Compound  Space group  System  Theory  Remark  Result  experimental value
AgNdSeTe  R-3m  -  GAM  -  highest spin moment of any atom 3.424 μB  -
VTaSi2As2  P4mm  +2.4% isotropic strain within the (110) plane  PBEsol  -  mean atomic volume 15.5 Å^3/atom  -
PdNi2SnIn6  Pm  -  r²SCAN  -  mean atomic volume 21.1 Å^3/atom  -
Al4Ni2CoTa  P4/mmm  -  r²SCAN  -  DOS within ~0.2 eV of E_F 0.371 states/eV per atom; spin polarization around the Fermi energy -12.28 %; highest spin moment of any atom 1.321 μB  -
Sn2Ge5Te7  R-3m  -  LDA  -  mean atomic volume 27.1 Å^3/atom  -
PdAu2CuIn2  P3m1  -  RPA@r2SCAN  doubtful: it includes the strain energy of another functional's geometry  E_form -0.24 eV atom⁻¹  -
UAgCu4  F-43m  -  LDA+U  not the ground state  magnetic moment per atom 0.20 μB/atom  -
SnRuLa3  Pm-3m  -  HSE06  -  mean atomic volume 32.0 Å^3/atom  -
HfSn3S7Te  P3m1  -  PET-MAD-S 1.6 (machine-learned potential)  doubtful: it includes the strain energy of another functional's geometry  E_form -0.77 eV atom⁻¹  -
MoTaTi2C3  P-1  -0.5% isotropic strain within the (010) plane  r²SCAN  -  DOS within ~0.4 eV of E_F 0.414 states/eV per atom; strain energy per atom 0.810 meV atom⁻¹; avg. in-plane stress (+ = tension) -2.277 GPa  -
CsMgF3  Pm-3m  started as Pm-3m  RPA@r2SCAN  -  E_form -3.46 eV atom⁻¹  -
GaCuMg6  Amm2  applied [100]–[010] shear of +1.5%  LDA  doubtful: the k-mesh, or the interpolation on it, may be too coarse  DOS within ~0.2 eV of E_F 0.286 states/eV per atom  -
Al3IrTa2  P6_3/mmc  -  r²SCAN  -  DOS within ~0.4 eV of E_F 0.491 states/eV per atom  -
Pb5CdSe3Te3  P3m1  -  HSE06  -  calculated smallest valence-to-conduction band gap at the same k-point 1.108 eV  -
scheelite-type calcium molybdenum oxide  -  -  r²SCAN  -  calculated E_gap 3.78 eV  band gap = 3.79 eV (tetragonal scheelite, powder, UV-vis diffuse reflectance)
magnesium fluorotitanate (MgTiF6)  P-31c  -1.5% strain applied along the [0001] axis  HSE06  -  calculated smallest valence-to-conduction band gap at the same k-point 7.043 eV; strain energy per atom 1.243 meV atom⁻¹; uniaxial stress (tension positive) -1.517 GPa  -